Task: estimate the SevenNet-l3i5 (machine-learned potential) result for SiZrO₄ (#119) (-2.4% biaxial strain parallel to (001)).
Answer: wavenumber of the lowest-lying optical phonon at the Brillouin zone centre (negative if imaginary) 144.5 cm-1

Q: What does GGA-PBE give for InN (#194)?
A: The cell volume per atom is 13.4 Å3/atom.
Experiment gives InN (P63mc) a volume of 15.39 Å³/atom (diffraction).

Task: estimate the GGA-PBEsol result for RuFe (Pm-3m).
Answer: N(E) within ~0.2 eV of E_F 1.418 states/eV per atom, avg. Fermi velocity v_F 3.664 10⁵ m/s, spin polarization P close to the Fermi level -13.70 % and maximum site-projected spin moment 2.498 Bohr magnetons

Q: What does DFT-LDA give for MgCd2Zn3Se6 (P31m)?
A: The conduction-band effective mass is 0.09 m_e.

Q: What does GGA-PBEsol give for wolframite-type ScTaO₄?
A: The closest interatomic contact involving tantalum is 1.897 Å.

Task: estimate the HSE result for Hg₂ZnTe₃ (#5) (+0.5% [100] uniaxial strain).
Answer: calculated energy band gap 1.26 eV

Q: What does vdW-DF-C09 give for Cu₂ZnSnO₄ (#99) (remark: doubtful: it relaxed to a cell whose proportions differ from the given one's by over 8%)?
A: The cell volume per atom is 13.2 Å3/atom.

Task: estimate the PW91 result for bcc Ag.
Answer: N(E) within ~0.2 eV of E_F 0.287 states/eV per atom, avg. Fermi velocity v_F 13.71 10⁵ m/s, c11 84.94 GPa, c12 93.95 GPa and c44 52.52 GPa

Q: What does r²SCAN give for PbFCl-type BaFCl (external pressure of 3 GPa) (remark: doubtful)?
A: The cell length c is 7.101 Å.
When BaFCl (PbFCl type, P4/nmm) at ambient pressure is measured, c = 7.225 Å.

Task: estimate the DFT-LDA result for CdZn₆O₇ (#44) (remark: doubtful: it includes the strain energy of another functional's geometry).
Answer: formation enthalpy -1.54 eV per atom

Task: estimate the GGA-PBE result for TaPbS₂ (#194).
Answer: cell volume per atom 22.2 Å3/atom

Task: estimate the PET-OMAD-S (machine-learned potential) result for Nb₅As₄ (#87).
Answer: cell volume per atom 18.4 Å3/atom